Calculated properties

Hf5Co3 (P4/mmm, #123) | GGA-PBEsol | second-order elastic constant C13 113.0 GPa | second-order elastic constant C33 206.6 GPa | second-order elastic constant C44 55.04 GPa | largest local spin magnetic moment μ_spin 0.644 μB | Poisson's ratio νH in the Hill approximation 0.329 | longitudinal acoustic velocity (polycrystalline average) 4.169 km/s
PdInAgCu (P4mm) | r²SCAN | theoretical density 9.983 g cm⁻³ | mean nearest-neighbor separation 2.684 angstrom | unit cell dimension a 3.363 angstrom | length of lattice vector c 5.774 angstrom | ⟨dNN⟩ (In site, 12-fold coordination) 2.929 angstrom
WTa2V3C3 (P3m1, #156) | r²SCAN | basal-plane resistivity due to electron-phonon scattering at 300 K 28.23 μΩ cm | ρc (phonon-limited, 300 K) 20.69 μΩ cm | electron-phonon interaction constant lambda 0.351 | electron mean free path at 300 K 7.906 nm
K2CdCl2Br2 (I4/mmm, #139), same cell size and shape as Rb2CdCl2Br2 | SOGGA | lowest optical phonon frequency at Γ (imaginary shown as negative) 28.03 1/cm | mean electronic dielectric constant ε∞ 3.018 | long-wavelength index of refraction (isotropic average) 1.737 | birefringence Δn (ne − no) 0.000
ScInSe2 (P63/mmc, #194), +2% equibiaxial strain in (0001) | PET-OMat-S (machine-learned potential) (remark: without LO-TO splitting) | top zone-centre optical mode 265 1/cm
InGa5Sb6 (P3m1), -1% biaxial strain in the (10-10) plane | r²SCAN | length of lattice vector c 21.46 angstrom | theoretical density 5.614 g cm⁻³ | mean nearest-neighbor separation 2.656 angstrom | shortest In–neighbor distance in the first coordination shell 2.745 angstrom | maximum first-shell bond length around indium 2.807 angstrom | out-of-plane strain normal to (10-10) 0.576 %
VRh (Cmmm, #65), uniaxially strained by +1.6% along [001], zero transverse strain | HSE | calculated bandgap energy 0.00 eV
Rb2Na2TiSe4 (C222) | BEEF-vdW | enthalpy of formation -1.22 eV/atom
WSi5C6 (P3m1, #156) | r²SCAN | enthalpy of formation -0.14 eV/atom
Co2PtPd (P4/mmm) | GGA-PBEsol | near-Fermi-level density of states (DOS, window half-width ≈ 0.2 eV) 1.134 states/eV per atom | average vF 3.434 10⁵ m/s | spin polarisation of the electronic states near the Fermi level -66.24 % | shear modulus (VRH average) 114.2 GPa | E_Hill 294.5 GPa | second-order elastic constant C11 338.0 GPa
Lu2Ti2O7 (C2/m, #12) | GGA-PBEsol (remark: doubtful) | effective mass of electrons 2.29 mₑ
Ga2AlSb2As (Imm2, #44) | GGA-PBEsol | calculated minimum vertical band gap 0.522 eV
Rb2PtS2 (Immm, #71) | GGA-PBEsol | cell volume per atom 25.5 Å^3/atom [expt.: volume = 26.33 Å³/atom (diffraction)]
BaBO3 (P1) | GGA-PBEsol | calculated minimum vertical band gap 4.058 eV
KTlI2 (R3m, #160) | PET-MAD-S 1.6 (machine-learned potential) (remark: without LO-TO splitting) | top zone-centre optical mode 111 1/cm
PbRuTeO6 (P312, #149), 2.5 GPa | HSE | largest local spin magnetic moment μ_spin 1.307 μB
IrCu3 (P-6m2, #187) | r²SCAN | cell volume per atom 12.5 Å^3/atom
BaSrSi4 (Immm, #71) | GGA-PBEsol | lowest optical phonon frequency at Γ (imaginary shown as negative) 52.32 1/cm
In4NPAs2 (R3m, #160) | r²SCAN | calculated bandgap energy 0.00 eV
YPdAl2 (Cmcm, #63) | SevenNet-l3i5 (machine-learned potential) | enthalpy of formation -0.82 eV/atom
Pb2MgSSe2 (Imm2) | optB88-vdW | calculated minimum vertical band gap 1.315 eV
TiPtPd2 (P4/mmm) | MACE-MPA-0 (machine-learned potential) | second-order elastic constant C44 112.5 GPa | Poisson's ratio νH in the Hill approximation 0.296 | longitudinal acoustic velocity (polycrystalline average) 5.208 km/s | speed of sound (shear waves, polycrystal) 2.801 km/s | Debye characteristic temperature from elastic data 375.7 K
GaWCN (P3m1) | GGA-PBEsol | lowest optical phonon frequency at Γ (imaginary shown as negative) 97.22 1/cm
La2PtAg (P4/mmm, #123) | PET-OMat-S (machine-learned potential) | lowest optical phonon frequency at Γ (imaginary shown as negative) 43.96 1/cm
KNaZn2P2 (P-3m1, #164) | SOGGA | B0 44 GPa
SnZnSeTe (Pm, #6) | PET-OMAD-S (machine-learned potential) | cell volume per atom 27.8 Å^3/atom
NbIr5 (Cmmm, #65) | r2SCAN+rVV10 | enthalpy of formation -0.41 eV/atom
FrRbK2OBr2 (I4mm, #107) | r²SCAN | theoretical density 3.773 g cm⁻³ | mean nearest-neighbor separation 2.921 angstrom | unit cell dimension a 5.268 angstrom | length of lattice vector c 17.84 angstrom | ⟨dNN⟩ (Br site, 9-fold coordination) 3.657 angstrom
MgPd2Zn (Fm-3m, #225) | GGA-PBEsol | cell volume per atom 14.5 Å^3/atom
LiZrIrSn (F-43m, #216) | r²SCAN | enthalpy of formation -0.85 eV/atom
Li3VSe2Te2 (Cmm2, #35) | GAM | lowest optical phonon frequency at Γ (imaginary shown as negative) 36.35 1/cm
In6N4PAs (P3m1, #156) | GGA-PBEsol (remark: without LO-TO splitting) | top zone-centre optical mode 534 1/cm